Cs2CdGe3Se8 [P212121] by rVV10 → volume 31.7 Å³/atom; vs experimental value: volume 31.10 Å³/atom (293 K, diffraction)
spinel CdIn2O4 [Fd-3m] by DFT-r2SCAN → volume 13.9 Å³/atom; vs experimental value: volume 13.75 Å³/atom (diffraction)